Simulation summary

HSE run on Zn₃BeTe₄ in No. 215 finished: ΔEf = -0.57 eV/atom
GGA-PBEsol run on TiNb₄Mo₃ in No. 166, (02-21) face finished: γ_surf = 2.94 J m-2
HSE06, on the structure from r2SCANh run on eulytite-type Bi₄Ge₃O₁₂ finished: ε∞ (HSE06) = 3.96 [measured: electronic permittivity = 4.335 (cubic eulytite, single crystal, 300 K, IR reflectivity)]
r2SCAN+rVV10 run on In₂PbTe in No. 122 finished: mean free path above which phonons carry half of the heat at room temperature (Boltzmann transport, r²SCAN) = 13.9 nm, τ_4ph⁻¹/τ_tot⁻¹ for heat-carrying modes (r2SCAN-BTE, T = 300 K) = 33.9 %
r²SCAN run on Nd₃Ga₅SiO₁₄ in No. 143 finished: κ_lat along the a axis at room temperature from the phonon Boltzmann equation in r2SCAN = 0.93 W/mK, lattice thermal conductivity along the b axis at room temperature (BTE, r2SCAN) = 0.93 W/mK, r2SCAN BTE lattice thermal conductivity along c at room temperature = 1.33 W/mK, mean free path above which phonons carry half of the heat at room temperature (Boltzmann transport, r²SCAN) = 0.9 nm, κL (avg., isotopically pure, 300 K, r2SCAN-BTE) = 1.06 W/mK, τ_4ph⁻¹/τ_tot⁻¹ for heat-carrying modes (r2SCAN-BTE, T = 300 K) = 28.9 %
r²SCAN run on Li₂ZnNb₄O₁₂ in No. 1 finished: magnetic moment per atom = 0.00 μB/atom
DD-r2SCANH with spin-orbit coupling run on ZnInAsTe in No. 160 finished: calculated band gap = 0.92 eV
r2SCAN+rVV10 run on Ag₂HgGeTeSe₃ in No. 1, (010) face finished: γ_surf = 0.39 J m-2
Boltzmann equation in the hybrid HSE06 run on Cu2MgGeTe4 in I-42m finished: relative coherence contribution to the lattice thermal conductivity at room temperature (HSE06) = 1.31 %, κL,max/κL,min at room temperature (HSE06, BTE) = 1.22, smallest eigenvalue of κ_lat (HSE06, phonon BTE, T = 300 K) = 4.92 W/mK, HSE06 average phonon linewidth-to-frequency ratio at room temperature = 1.4 %, average lattice thermal conductivity at room temperature from the Boltzmann transport equation (HSE06) = 5.66 W/mK
r²SCAN run on YZr₃N₄ in No. 65 finished: G-modulus = 160 GPa, Young's modulus (Y) = 392 GPa
HSE run on SrSnBr₄ in No. 12 finished: atomic volume = 40.9 A^3/atom
r2SCAN+rVV10 run on Sc2TeI2 in R-3m finished: ΔEf = -1.32 eV/atom
r2SCAN+rVV10 run on Cs₃In₂Sb₂ in No. 71, (110) face finished: work function Φ = 2.53 eV
HSE run on AlSbO₃ in No. 54 finished: calculated minimum direct energy gap = 3.12 eV, calculated band gap including spin-orbit coupling = 3.11 eV, D_calc = 5.11 g cm⁻³, formation energy with respect to competing phases = 113 meV atom⁻¹
r²SCAN run on IrB in No. 187 finished: D_calc = 15.67 g cm⁻³, formation energy with respect to competing phases = 46 meV atom⁻¹, cohesive energy (E_coh) = 6.87 eV/atom, electronic density of states at the Fermi level N(EF) = 0.41 per eV per atom
HSEsol, of the electrons alone, at long wavelengths run on wurtzite ZnTe in P63mc finished: optical anisotropy Δn = 0.027, refractive index (RI) = 2.705 [measured: ZnTe (cubic, F-43m): refractive index = 2.99 (at 633 nm)]
r2SCAN+rVV10 run on Sc4TeS2 in R-3m finished: intermediate principal plasma energy normalized to the largest = 1, solar absorptance of a flat surface = 48 %, light transmittance τv of a layer of thickness 10 nm under daylight illumination = 34 %, localized surface plasmon resonance quality factor −ε1/ε2 at 633 nm = 0.00, reflectance R at λ = 633 nm = 47 %, variation of reflectance R with polarisation at 633 nm = 10 points
HSE run on BaAu₂Se₂ in No. 141 finished: calculated minimum direct energy gap = 2.36 eV, D_calc = 7.54 g cm⁻³, formation energy with respect to competing phases = -46 meV atom⁻¹
r²SCAN run on Pd₈Sn₂Ge in No. 123, (102) face finished: γ_surf = 1.45 J m-2
r²SCAN run on ThScSn in No. 139 (remark: the magnetic order is undecided) finished: magnetic moment per atom = 0.00 μB/atom
r²SCAN run on Zr₂S in No. 58 finished: ΔEf = -1.25 eV/atom
r²SCAN run on Th₂CN in No. 166 finished: bulk elastic modulus = 170 GPa
r²SCAN run on BaDyCuTe₃ in No. 63 finished: atomic volume = 31.4 A^3/atom
a fit to the RPA's screening (on r2SCAN's bands) run on stannite CuZn₂GaS₄ finished: range-separation parameter μ = 1.28 Å⁻¹